DFT results

Formula; Space group; System; Method; Remark; Result; lab value
Ga2AlInSb4; Pmm2; 2 + 2 superlattice; SevenNet-0 (machine-learned potential); -; atomic volume 32 Å3/atom; -
TiNbCrN3; P-3m1; -; LDA; -; "DOS near EF (about ±0.4 eV) 0.551 states/eV per atom; spin polarization near EF 19.43 %; largest atomic spin magnetic moment 1.926 μ_B"; -
SnSb2Se2Te2; -; 2D sheet, 2L, parallel, top-layer Te over bottom-layer Sn; HSE06@PBE; doubtful: the gap is so narrow that the bands may be crossed or inverted; calculated minimum direct band gap 0.191 eV; -
HfSeTe; -; 2D sheet, 2L, θ = 180°, Te atop Te; PBE+D3(BJ); -; "unit-cell edge length a 3.806 Å; mean nearest-neighbour (NN) spacing 2.735 Å; thickness t measured between outermost atomic centres 9.843 Å; distance between the centres of the two layers 6.472 Å"; -
MnFeCo4Ni2; P3m1; superlattice with 1/1 periodicity; SevenNet-0 (machine-learned potential); -; "G_VRH 72.76 GPa; Hill-averaged Young's modulus 195.5 GPa; single-crystal elastic constant C11 272.0 GPa; single-crystal elastic constant C12 151.3 GPa; single-crystal elastic constant C13 157.5 GPa; single-crystal elastic constant C33 440.3 GPa"; -
iron dibromide; -; 2D sheet; LDA; -; work function φ 5.4 eV; -
In2SeS; -; 2D sheet, bilayer, 180° twist, Se on top of S; PBE+D2; -; calculated minimum direct band gap 1.370 eV; -
BaSrZrSnO6; Pmm2; superlattice with 2/2 periodicity; TPSS; -; directionally averaged hole effective mass (harmonic mean) 1.191 m0; -
TaNbAsP; Pm; superlattice with 2/2 periodicity; SevenNet-0 (machine-learned potential); -; E_f -0.7 eV/atom; -
elemental tin; Fm-3m; -; PBE; -; atomic volume 28 Å3/atom; Sn (I41/amd): volume = 27.05 Å³/atom (diffraction)
Cd2Hg2Zn2Se3S3; Pc; superlattice with 2/2 periodicity; PBEsol; doubtful: the gap is so narrow that the bands may be inverted; me* 0.04 m0; -
AuBiPCl; R3m; -; vdW-DF-cx; -; DOS near EF (about ±0.4 eV) 0.504 states/eV per atom; -